{"formula": "Cs3La3Te2S4", "sg": "P1", "xc": "DFT-r2SCAN", "V/N [Å3/atom]": 37.0}
{"formula": "L12-ordered CoNi3", "xc": "HISS", "V/N [Å3/atom]": 11.1}
{"formula": "trigonal ZnNiBaBr6", "sg": "P312", "xc": "DFT-PBEsol", "V/N [Å3/atom]": 29.4}
{"formula": "epsilon-InSe", "sg": "P-6m2", "xc": "r2SCAN+D3(BJ)", "V/N [Å3/atom]": 29.6}
{"formula": "tetragonal Ni2TiCa", "sg": "P4/mmm", "xc": "DFT (LDA)", "V/N [Å3/atom]": 15.3}
{"formula": "BaMgAg2Zn", "sg": "Imm2", "xc": "PET-MAD-S 1.6 (machine-learned potential)", "V/N [Å3/atom]": 24.6}
{"formula": "NbSe2Cl2", "sg": "C2/m", "xc": "rev-vdW-DF2", "V/N [Å3/atom]": 23.7, "experiment": "NbSe2Cl2 (P-1): volume = 23.68 Å³/atom (diffraction)"}
{"formula": "enargite-type copper thiophosphate", "xc": "r2SCAN+D3(BJ)", "V/N [Å3/atom]": 16.8, "experiment": "volume = 17.52 Å³/atom (diffraction)"}
{"formula": "cubic InPd2Mn", "sg": "Fm-3m", "xc": "HISS", "V/N [Å3/atom]": 16.5}
{"formula": "orthorhombic CuAuCa2", "sg": "Amm2", "xc": "DFT-PBEsol", "V/N [Å3/atom]": 23.7}
{"formula": "orthorhombic Zn3MgS3Se", "sg": "Amm2", "case": "-2% (001) biaxial strain", "xc": "DFT (LDA)", "V/N [Å3/atom]": 20.1}
{"formula": "1T-germanium(IV) sulfide", "xc": "PET-MAD-S 1.6+D3(BJ) (machine-learned potential)", "V/N [Å3/atom]": 19.6, "experiment": "GeS2 (I-42d): volume = 22.88 Å³/atom (diffraction)"}
{"formula": "monoclinic Ga6AsP2Sb3", "sg": "C2/m", "xc": "PET-OMAD-S (machine-learned potential)", "V/N [Å3/atom]": 20.1}
{"formula": "rhombohedral ordered InAs0.4Sb0.6", "sg": "R3m", "xc": "DFT-PBEsol", "V/N [Å3/atom]": 32.0}
{"formula": "orthorhombic ZnPtCa2", "sg": "Amm2", "xc": "DFT-HSE06", "V/N [Å3/atom]": 25.1}
{"formula": "tetragonal In3La", "sg": "I4/mmm", "xc": "mBEEF", "V/N [Å3/atom]": 27.5}
{"formula": "cubic TiNi4Ge3", "sg": "Im-3m", "xc": "mBEEF", "V/N [Å3/atom]": 12.3}
{"formula": "arsenopyrite-type FeSbS", "xc": "DFT-r2SCAN", "V/N [Å3/atom]": 16.5, "experiment": "volume = 16.63 Å³/atom (diffraction)"}
{"formula": "Mo2RuNi", "sg": "I4/mmm", "xc": "DFT-PBEsol", "V/N [Å3/atom]": 13.5}
{"formula": "tetragonal CuLa2LiO2Te2", "sg": "P-4m2", "xc": "DFT-PBEsol", "V/N [Å3/atom]": 20.1}
{"formula": "Ta3CuZn2", "sg": "P4/mmm", "xc": "r2SCAN-L", "V/N [Å3/atom]": 15.6}
{"formula": "monoclinic Y2MgF8", "sg": "C2/m", "case": "-1.5% strain applied along the [010] axis", "xc": "DFT (LDA)", "V/N [Å3/atom]": 12.2}
{"formula": "hexagonal LuHBrI", "sg": "P6_3mc", "xc": "DFT (LDA)", "V/N [Å3/atom]": 21.6}
{"formula": "rhombohedral SnGe4SSe4", "sg": "R3m", "case": "-3% strain applied along the [0001] axis", "xc": "DFT-PBEsol", "remark": "doubtful: it relaxed to a cell whose proportions differ from the given one's by over 8%", "V/N [Å3/atom]": 21.9}